## Ni4ZnAl (C2/m, no. 12)
DFT (LDA) results
computed VBM–CBM gap: 0.00 eV

## tetragonal perovskite SnTiO3 (P4mm)
GW (G0W0@HSE06) results
computed VBM–CBM gap: 2.97 eV
measured: SnTiO3 (R-3): band gap = 1.82 eV (powder, diffuse reflectance)

## Ti2PdCu2 (P4/nmm, no. 129), neutral missing Ti atom (VTi) (10-fold site), 40-atom host supercell
DFT (r2SCAN) results
average nearest-neighbor outward relaxation at the defect site: -0.070 Å
largest atomic shift in the host crystal: 0.120 Å

## K2Ni4TeSe3 (Amm2, no. 38)
DFT (r2SCAN) results
Se–neighbour distance averaged over the 4 closest atoms: 2.361 Å